DFT results

Crystal, Symmetry, Case, Method, Remark, Ionization energy [eV], experiment
ordered Mg0.5Zn0.5Se(11-20) surface, #160, slab thickness = 8.2 Å, PBEsol+D3, -, 6.02, -
Sn3GeSSe7, #6, "2D slab, thickness 1 layer", PBE0@PBE, doubtful, 6.78, -
CdHgSTe(11-20) surface, #156, slab thickness = 8.7 Å, r2SCAN+D3(BJ), -, 5.70, -
GeSiN2O(010) surface, #9, slab thickness = 8.5 Å, DFT (LDA), -, 6.69, -
M'-YTaO4, P2/c, "(010) surface, 11.1 Å film", DFT (LDA), -, 7.68, -
chalcopyrite BeSnAs2, I-42d, "(110) surface, 7.9 Å film", r2SCAN+rVV10, -, 5.21, -
IrSi(001) surface, #198, slab thickness = 4.7 Å, DFT-PBEsol, -, 4.88, -
PbCd4Se5(100) surface, #44, slab thickness = 8.9 Å, optB88-vdW, -, 5.29, -
TlBiSeTe, R3m, "(11-20) surface, 4.4 Å film", optB88-vdW, -, 4.93, -
MgHf2O5(001) surface, #63, slab thickness = 10.4 Å, DFT (LDA), -, 5.61, -
ZrSn2S6, -, 2D slab, revPBE, -, 6.58, -
BiSbN2F2, #15, "2D slab, thickness 1 layer", PBE+D3(BJ), -, 6.38, -
cubic ZnSe(110) surface, -, slab thickness = 16.2 Å, DFT-PBE, -, 5.68, ionisation energy 6.82 eV ((110) face)
SnPtS4, #12, "2D slab, thickness 1 layer", rev-vdW-DF2, -, 6.26, -
zinc blende MgSe(110) surface, #216, slab thickness = 12.6 Å, HSE06@PBE, -, 6.93, -
Ga2SeS, R3m, "sheet, 2 layers", HSE06@PBE, doubtful, 5.88, -
KCaCO3F(11-20) surface, #187, slab thickness = 12.7 Å, DFT-PBEsol, -, 5.80, -
wurtzite CdTe(11-20) surface, #186, slab thickness = 9.2 Å, SCAN, -, 5.61, CdTe (F-43m): ionisation energy 5.9 eV (photoemission threshold)
CaI2(001) surface, #58, slab thickness = 11.4 Å, HSE06@PBE, -, 6.63, -
SiO2(110) surface, #82, slab thickness = 18.8 Å, PBE0@PBE, -, 9.92, SiO2 (amorphous): ionisation energy 9.4 eV
t-HfO2(100) surface, -, slab thickness = 10.8 Å, DFT-PBE, "doubtful: the cells may differ in a second way, such as a distortion that only some of them made, so their differences needn't come from the stated change", 5.88, -
Tl2ZnGeSe4(100) surface, #121, slab thickness = 7.9 Å, HSE06@PBE, -, 6.16, -
chalcopyrite LiInTe2, I-42d, "(110) surface, 6.9 Å film", HSE06@PBE, -, 5.97, -
Bi3SbTe4Se2, -, 2D slab, DFT (LDA), -, 5.52, -